Simulation summary

Crystal; Space group; System; Functional; Remark; Result; lab value
SrSiO₃; Pm3̄m; Rh at the Si position, 1 in 8; HSE06; doubtful: differences from other cells or methods may come from unequal k-meshes, smearings or other settings; "theoretical widest gap in the density of states around E_F 2.046 eV; theoretical HOMO-LUMO gap 0.999 eV"; -
Hg₂Zn₄S₃Se₃; P1; neutral native S interstitial, 24-atom cell; HSE06; -; "theoretical widest gap in the density of states around E_F 1.543 eV; theoretical HOMO-LUMO gap 1.543 eV"; -
InGa₄P₄As; Imm2; Mg at the Ga position (site 3 of 4), 1 in 12; PBEsol; -; "theoretical widest gap in the density of states around E_F 0.974 eV; theoretical HOMO-LUMO gap 0.000 eV"; -
alpha-KB₃H₈; -; Zn at the B position (4-fold site), 8.33% Zn; PBEsol+D3(BJ); -; "theoretical widest gap in the density of states around E_F 4.093 eV; theoretical HOMO-LUMO gap 0.903 eV"; -
zinc-blende InP; F4̄3m; Ru at the In position, 1 in 16; r²SCAN+rVV10; -; "theoretical widest gap in the density of states around E_F 0.668 eV; theoretical HOMO-LUMO gap 0.000 eV"; undoped InP (sphalerite, F-43m): band gap 1.3 eV
tetragonal SrHfO₃; -; Zr at the Sr position, 1 in 8; HSE06; -; "theoretical widest gap in the density of states around E_F 4.149 eV; theoretical HOMO-LUMO gap 1.051 eV; net μ_spin per cell 2 μ_B; largest local magnetic moment (spin contribution) 0.963 μ_B"; undoped SrHfO3 (cubic perovskite, Pm-3m): band gap 6.1 eV
wolframite-type GaTaO₄; -; Hf at the Ga position, 25% Hf; HSE06; -; "theoretical widest gap in the density of states around E_F 4.701 eV; theoretical HOMO-LUMO gap 0.000 eV"; undoped GaTaO4 (P2/c): band gap 4.61 eV (powder, diffuse reflectance)
Ba2MgUO6; Fm-3m; H substituting for O, 1 in 18; HSE06; -; "theoretical widest gap in the density of states around E_F 1.513 eV; theoretical HOMO-LUMO gap 1.236 eV; net μ_spin per cell 1 μ_B; largest local magnetic moment (spin contribution) 1.075 μ_B"; -
Ba₃V₂O₈; R3̄m; Ca at the Ba position (6-fold site), 8.33% Ca; HISS; -; "theoretical widest gap in the density of states around E_F 6.259 eV; theoretical HOMO-LUMO gap 6.259 eV"; undoped Ba3V2O8 (R-3m): optical gap 3.57 eV (powder, diffuse reflectance edge)
KFeCr₂O₈; C2/m; neutral vacancy on the Cr sublattice, 36-atom cell; HSE06; "not the ground state; doubtful: the cell isn't fully relaxed"; "theoretical widest gap in the density of states around E_F 2.480 eV; theoretical HOMO-LUMO gap 2.480 eV; net μ_spin per cell 13 μ_B; largest local magnetic moment (spin contribution) 4.148 μ_B"; -
Sr3CaS4; Cmmm; P substituting for S (next to 1 Ca and 5 Sr), 1 in 16; HSE06; -; "theoretical widest gap in the density of states around E_F 1.514 eV; theoretical HOMO-LUMO gap 1.230 eV; net μ_spin per cell 1 μ_B"; -
wolframite-type MgMoO₄; P2/c; -; MN15; -; "theoretical widest gap in the density of states around E_F 5.803 eV; theoretical HOMO-LUMO gap 5.803 eV"; MgMoO4 (C2/m): optical gap 4.97 eV (the energy at which the edge's Urbach tails converge, from 100 to 500 K, by optical absorption, on a single crystal)
MgV₂ZrO₆; R3; neutral F interstitial, 40-atom cell; HSEsol; doubtful: the result may owe much to the strain of another method's geometry; "theoretical widest gap in the density of states around E_F 1.067 eV; theoretical HOMO-LUMO gap 0.623 eV"; -
Ta₆NbVC₄; P3m1; -; B3LYP; -; "theoretical widest gap in the density of states around E_F 0.463 eV; theoretical HOMO-LUMO gap 0.463 eV"; -
HfSnO₄; I4̄m2; neutral vacancy on the Hf sublattice, 30-atom cell; BEEF-vdW; -; "theoretical widest gap in the density of states around E_F 2.402 eV; theoretical HOMO-LUMO gap 0.000 eV"; -
tetragonal BaMoO₄; -; Sb at the Mo position, 1 in 8; DD-r²SCANH; -; "theoretical widest gap in the density of states around E_F 5.071 eV; theoretical HOMO-LUMO gap 1.478 eV; net μ_spin per cell 1 μ_B; largest local magnetic moment (spin contribution) 0.244 μ_B"; undoped BaMoO4 (scheelite, I41/a): optical gap 4.3 eV (powder, solid-state synthesis at 900 C, crystallite size 154 nm, UV-Vis absorption)
mullite-type Bi₂Al₄O₉; -; -; DD-PBE0; -; "theoretical widest gap in the density of states around E_F 4.962 eV; theoretical HOMO-LUMO gap 4.962 eV"; -
Ga₃BN₃P; P3m1; neutral B-on-P antisite, 32-atom cell; CAM-B3LYP; doubtful; "theoretical widest gap in the density of states around E_F 0.422 eV; theoretical HOMO-LUMO gap 0.000 eV; net μ_spin per cell 0.500 μ_B; largest local magnetic moment (spin contribution) 0.126 μ_B"; -
CdHg₃Zn₃Te₇; R3m; neutral Hg-on-Zn antisite (site 3 of 3), 42-atom cell; CAM-B3LYP; -; "theoretical widest gap in the density of states around E_F 2.926 eV; theoretical HOMO-LUMO gap 2.926 eV"; -
RbKAuSb; Ama2; -; PBE0; -; "theoretical widest gap in the density of states around E_F 2.325 eV; theoretical HOMO-LUMO gap 2.325 eV"; -
BeAg₂SiS₄; I4̄; In at the Si position, 1 in 5; HSE06; -; "theoretical widest gap in the density of states around E_F 3.132 eV; theoretical HOMO-LUMO gap 0.000 eV"; -
Ba2InTaO6; Fm-3m; Ca substituting for Ba, 25% Ca; r2SCAN; -; "theoretical widest gap in the density of states around E_F 4.729 eV; theoretical HOMO-LUMO gap 4.729 eV"; -
MgPb₄S₅; Immm; neutral vacancy on the S sublattice (site 3 of 3), 30-atom cell; GW (G₀W₀@r²SCAN); -; "theoretical widest gap in the density of states around E_F 0.999 eV; theoretical HOMO-LUMO gap 0.999 eV"; -
SnZrGe2O7; C2; neutral Ge vacancy, 33-atom cell; SCAN; -; "theoretical widest gap in the density of states around E_F 2.439 eV; theoretical HOMO-LUMO gap 2.439 eV"; -